{"formula": "MoSeS", "sg": "C2/m", "case": "two-dimensional crystal, 2 layers", "xc": "HSE06@PBE", "theoretical electronic band gap [eV]": 1.76, "experimental value": "MoSeS (P3m1): band gap = 1.96 eV (film, 1 layer, 13 K, scanning tunnelling spectroscopy)"}
{"formula": "Bi2PCl2I", "sg": "Pmn21", "case": "sheet, 2 layers", "xc": "PBE+D3(BJ)", "theoretical electronic band gap [eV]": 1.07}
{"formula": "ordered In₀.₅Al₀.₅N", "sg": "Pmn2₁", "xc": "DFT (r2SCAN)", "theoretical electronic band gap [eV]": 1.49, "experimental value": "In0.5Al0.5N (alloy, wurtzite, P63mc): optical gap = 2.56 eV (film, sputtered on sapphire, degenerate n-type 10^20-10^21 cm-3, Burstein-Moss shifted)"}
{"formula": "RhPd₂(100) surface", "sg": "C2/m", "case": "20.2 Å film", "xc": "DFT (PBE)", "theoretical electronic band gap [eV]": 0.00}